DFT results

With DFT-PBEsol, we obtain for MgZnO2 (space group P4/mmm) an average volume per atom of 9.6 Å³ per atom.
With DFT-PBEsol, we obtain for VHfN$_{2}$F$_{2}$ (space group Pm, #6) an average volume per atom of 12.2 Å³ per atom.
With PBE+U, we obtain for NaCrW2O8 (space group P2/c) an average volume per atom of 12.3 Å³ per atom.
Calculations on SnTi$_{2}$PbO$_{6}$ (space group P4/mmm, #123) with DFT-PBE yield an average volume per atom of 12.4 Å³ per atom.
With PET-OMat-S (machine-learned potential), we obtain for MnRb$_{2}$Te$_{2}$ (space group Ibam, #72) (external pressure of 2 GPa) an average volume per atom of 37.0 Å³ per atom. As measured, MnRb2Te2 (Ibam) at ambient pressure has a volume of 39.08 Å³/atom (diffraction).
Calculations on Ba2SnNbO6 (space group P4/mmm) with AM05 yield an average volume per atom of 14.2 Å³ per atom.
Calculations on L10 ZnPt (space group P4/mmm, #123) (+2% equibiaxial strain in (001)) with PET-OMat-S (machine-learned potential) yield an average volume per atom of 14.8 Å³ per atom. In experiments on unstrained ZnPt (P4/mmm), the volume is 14.40 Å³/atom (diffraction).
With AM05, we obtain for HfW (space group P4/mmm) an average volume per atom of 18.2 Å³ per atom.
Calculations on AlB$_{5}$N$_{6}$ (space group R32, #155) with GFN1-xTB (tight binding) yield an average volume per atom of 10.2 Å³ per atom.
With DFT (r2SCAN), we obtain for InBP$_{2}$ (space group P-4m2, #115) an average volume per atom of 17.9 Å³ per atom.
Calculations on IrPd (space group R-3m, #166) (-1.2% equibiaxial strain in (0001)) with DFT (r2SCAN) yield an average volume per atom of 14.4 Å³ per atom.
Calculations on WTiO$_{5}$ (space group Pm, #6) with DFT-PBEsol yield an average volume per atom of 12.9 Å³ per atom.
Calculations on Pb3GeSn2 (space group Imm2) (+4.5% biaxial strain in the (010) plane) with DFT (r2SCAN) yield an average volume per atom of 38.5 Å³ per atom.
Calculations on Al$_{2}$YLuO$_{6}$ (space group Imm2, #44) with DFT-PBE yield an average volume per atom of 10.2 Å³ per atom.
With EAM (force field), we obtain for Fe7Ni (space group Im-3m) (-1.6% biaxial strain in the (111) plane) an average volume per atom of 11.2 Å³ per atom.
With DFT-PBE, we obtain for BC$_{2}$N (space group P222$_{1}$, #17) (-0.8% equibiaxial strain in (010)) an average volume per atom of 5.8 Å³ per atom.
Calculations on NbTaC$_{2}$ (space group P-6m2, #187) (P-6m2 ordered phase, 33% dissimilar pairs) with DFT-PBE yield an average volume per atom of 13.2 Å³ per atom.
Calculations on Co$_{8}$MoNb$_{2}$Ta (space group P3m1, #156) with SevenNet-0 (machine-learned potential) yield an average volume per atom of 12.6 Å³ per atom.
With GFN1-xTB (tight binding), we obtain for Nb$_{3}$WS$_{7}$Se (space group P3m1, #156) an average volume per atom of 16.6 Å³ per atom.
With DFT-PBEsol, we obtain for HfZr3C3N (space group R3m) an average volume per atom of 12.4 Å³ per atom.
With PET-MAD-S 1.6 (machine-learned potential), we obtain for MoTiN$_{2}$ (space group P-6m2, #187) (P-6m2 ordered phase, 12% dissimilar pairs) an average volume per atom of 9.9 Å³ per atom.
With MS2, we obtain for zinc-blende hafnium carbide (uniaxial strain ε = +2.4% along [111]) an average volume per atom of 15.9 Å³ per atom.
Calculations on Ga$_{2}$Pd$_{2}$Ce (space group P4/nmm, #129) (+1.5% equibiaxial strain in (110)) with PET-OMat-S (machine-learned potential) yield an average volume per atom of 19.5 Å³ per atom.
Calculations on Al$_{2}$Th (space group P6/mmm, #191) with MACE-MPA-0 (machine-learned potential) yield an average volume per atom of 23.3 Å³ per atom. Experimentally, it has a volume of 23.13 Å³/atom (diffraction).